DFT results

SevenNet-0 (machine-learned potential) gives Co3 Fe1 Mn1 Ni3 (R-3m, #166) (+1.6% (0001) biaxial strain) a total energy per atom referenced to zero strain of 4.768 meV per atom and a mean in-plane stress (negative in compression) of 4.189 GPa.
HSE06@PBE gives ordered Ge0.25Si0.75O2 (C2, #5) (cell parameters taken from SnSi3O8) a theoretical direct band gap of 6.702 eV.
DFT-r2SCAN predicts that Ge1 Sb1 Sc1 Se2 Te2 (I-4m2, #119) (uniaxially strained by +2.4% along [001], zero transverse strain) (remark: doubtful) has an average DOS within approximately ±0.2 eV of the Fermi level of 0.125 states/eV per atom.
CHGNet 0.3.0 (machine-learned potential) gives CuAl2O4 spinel a cell volume per atom of 9.7 Å³/atom. Measurements on it find a volume of 9.40 Å³/atom (diffraction).
SevenNet-0+D3(BJ) (machine-learned potential) gives O6 Pb1 Sn1 Sr2 (C2/m, #12) a Voigt–Reuss–Hill shear modulus of 49.19 GPa, a Young's modulus E in the Hill approximation of 130.7 GPa, a polycrystalline Poisson's ratio ν (Hill average) of 0.328, a longitudinal sound velocity v_l (polycrystalline) of 5.271 km/s, an isotropic aggregate V_S of 2.667 km/s and an elastic Debye temperature θ_D of 366.4 K.
AM05 gives Li2 Mn1 O8 V3 (R3m, #160) (P = 2 GPa, initial space group R3) a highest spin magnetic moment among all atomic sites of 4.125 μB and a H − H(R3m) of 0.00 meV per atom.
revTPSS predicts that S7 Se1 Sn1 W3 (P3m1, #156) (remark: doubtful: it includes the strain energy of another functional's geometry) has a formation enthalpy of -0.55 eV/atom.
DFT-r2SCAN gives In1 O4 Ta1 (P-4m2, #115) (remark: doubtful: it includes the strain energy of another functional's geometry) a formation enthalpy of -2.48 eV/atom.